- lanthanum tetraboride (space group No. 127): LAK lattice constant a 7.352 Å, lattice constant c 4.211 Å [experimental value: a = 7.325, c = 4.181 Å (UB4 type, single crystal, 293 K, X-ray diffraction)]
- gallium bromide (space group No. 14): OFR2 lattice constant a 8.815 Å, lattice constant b 5.583 Å, lattice constant c 10.921 Å, cell angle β 107.76 degrees
- SrFe2As2 (space group I4/mmm): MS2 lattice constant a 3.931 Å, lattice constant c 12.442 Å [experimental value: a = 3.924, c = 12.364 Å (diffraction)]
- hexagonal Pd$_2$Ge: r2SCAN0 lattice constant a 6.638 Å, lattice constant c 3.470 Å [experimental value: a = 6.673, c = 3.386 Å (Fe2P type)]
- europium(III) tungstate (space group No. 15): revPBE+D3 (remark: D3 may have made this false) lattice constant a 7.721 Å, lattice constant b 11.598 Å, lattice constant c 11.576 Å, cell angle β 109.92 degrees
- Cs$_2$PdSe$_8$ (space group No. 142): rev-vdW-DF2 lattice constant a 15.003 Å, lattice constant c 12.847 Å
- Nd$_4$InSbS$_9$ (space group No. 96): LAK lattice constant a 10.354 Å, lattice constant c 28.366 Å [experimental value: a = 10.072, c = 27.829 Å (293 K, diffraction)]
- SrCu$_2$O$_2$ (space group No. 141): LAK lattice constant a 5.562 Å, lattice constant c 9.910 Å [experimental value: a = 5.48 Å (single crystal, X-ray diffraction)]